Computed values

MgPb2S2Se [P3m1] was studied in PET-MAD-S 1.6 (machine-learned potential), where its bulk modulus equals 58 GPa.

Within LDA, ZnPbSSe [Amm2] is found to have a volume of 21.9 Å³/atom.

Within PET-OMat-S (machine-learned potential), Cu3Ni4Co3 [P3m1] is found to have a volume of 11.1 Å³/atom.

Within PBE, PtMg2Li [Fm-3m] (-1% (001) biaxial strain) is found to have a volume of 16.6 Å³/atom.

Within PBEsol, BaHg2Si2Se7 [Pc] (+2% biaxial strain in the (001) plane) is found to have a volume of 29.4 Å³/atom.

Ti3Hf2C2N3 [R3m] (+1.2% biaxial strain in the (0001) plane) was studied in PET-OMat-S (machine-learned potential), where its energy relative to the unstrained cell equals 4.938 meV/atom and its mean in-plane stress, positive in tension equals 6.048 GPa.

Sr2HfNbO6 [I4/m] (-2.25% biaxial strain in the (100) plane) was studied in r2SCAN, where its lattice constant c equals 8.013 Å, its density equals 6.923 g/cm³, its mean distance to the nearest neighbour equals 2.130 Å, its shortest distance from Hf to its first shell of neighbours equals 2.022 Å, its longest distance from Hf to its first shell of neighbours equals 2.063 Å and its strain normal to the (100) plane equals 1.959 %.

Within HSE06@PBE, Ta2CaBa3O9 [P-3m1] is found to have a calculated band gap of 5.08 eV.

Within r2SCAN, hexagonal close-packed La is found to have a density of states within about 0.2 eV of the Fermi level of 1.652 states/eV per atom.

Within non-SCC DFTB (tight binding), C [Fd-3m] (-1% uniaxial strain along [001]) (remark: without LO-TO splitting) is found to have a highest zone-center phonon frequency of 1388 cm-1. In the lab, unstrained C (diamond, Fd-3m) shows a highest zone-centre phonon of 1332 cm⁻¹ (single crystal, T2g, Raman).

Within PBE0, cuprite (Cu2O) (-1.5% (001) biaxial strain) is found to have a calculated band gap of 2.84 eV. Measurements on unstrained Cu2O (Pn-3m) find a band gap of 2.1 eV (direct).

Within PBEsol, HfSi2 [P6/mmm] is found to have a formation energy of -0.24 eV/atom.

Na4SiGeO6 [Cm] (at p = 3 GPa) was studied in PBE, where its volume equals 13.3 Å³/atom.

CoMg3O4 [Pm] was studied in rigid-ion Morse (force field), where its volume equals 12.0 Å³/atom.

Zr2HfC3 [P-3m1] (on the lattice of Zr2TiC3) was studied in LDA, where its density of states within about 0.2 eV of the Fermi level equals 0.144 states/eV per atom.

Within PBEsol, SrZnNF [P4/nmm] is found to have a formation energy of -1.61 eV/atom.

Within rev-vdW-DF2, VOCl [Pmmn] is found to have a volume of 16.2 Å³/atom. Measurements on it find a volume of 16.44 Å³/atom (diffraction).

Within PBEsol, LiNaB2F8 [Amm2] (-0.5% (010) biaxial strain) is found to have a longest distance from B to its first shell of neighbours of 1.416 Å.

α-GaN was studied in PBE+D3(BJ)-ATM, where its lowest optical phonon at the zone centre (negative if imaginary) equals 135.6 cm⁻¹, its mean electronic relative permittivity equals 5.909 and its long-wavelength refractive index (mean over directions) equals 2.431. In the lab, it shows an electronic permittivity of 5.35 (wurtzite, high-frequency) and a refractive index of 2.3 (wurtzite, infrared).

wurtzite SiGe [P63mc] was studied in r2SCAN+rVV10, where its shear modulus (Hill average) equals 63.55 GPa, its Young's modulus (Hill average) equals 153.1 GPa, its energy relative to the Imm2 structure equals 19.37 meV/atom, its Poisson's ratio (Hill average) equals 0.205 and its Vickers hardness (empirical estimate) equals 9.596 GPa.

Within PET-MAD-S 1.6+D3(BJ) (machine-learned potential), ZnTe [P63mc] (at p = 6 GPa) is found to have a volume of 25.4 Å³/atom. As measured, ZnTe (F-43m) at ambient pressure has a volume of 28.22 Å³/atom (diffraction).

Within GLLB-SC, Ga2MgGeN4 [I-4] (-1.5% (110) biaxial strain) is found to have a calculated smallest direct gap of 3.515 eV.

Within PBE, Sc2YN3 [P21/m] is found to have an energy relative to the P2/m order of -15.59 meV/atom.

Ga2In4P3As3 [Cm] (-1.5% (001) biaxial strain) was studied in PBEsol, where its volume equals 24.4 Å³/atom.

Ni2CoFe [Pmm2] (+2.4% (010) biaxial strain) was studied in PBEsol (remark: doubtful), where its energy relative to the unstrained cell equals 9.850 meV/atom.

TiSnBa2O6 [P4/mmm] was studied in PBE, where its formation energy equals -2.62 eV/atom.

Within r2SCAN+rVV10, NbSe2 [R-3m] is found to have a density of states within about 0.2 eV of the Fermi level of 0.619 states/eV per atom and a mean Fermi velocity of 4.358 10⁵ m/s.

Ga6P5As [P3m1] was studied in r2SCAN, where its volume equals 20.7 Å³/atom.

LiNaClBr [R3m] was studied in PBEsol, where its volume equals 20.9 Å³/atom.

Pb4S2SeTe [Cmmm] was studied in PBEsol, where its lattice constant a equals 8.629 Å, its lattice constant b equals 12.21 Å, its lattice constant c equals 4.311 Å, its density equals 8.040 g/cm³, its mean distance to the nearest neighbour equals 3.018 Å and its shortest distance from Se to its first shell of neighbours equals 2.983 Å.

YNaSi2O6 [P4/mmm] was studied in SevenNet-l3i5 (machine-learned potential), where its bulk modulus equals 215 GPa.

Within PBE, Cu5ClBr4 [I4/mmm] is found to have a formation energy of -0.16 eV/atom.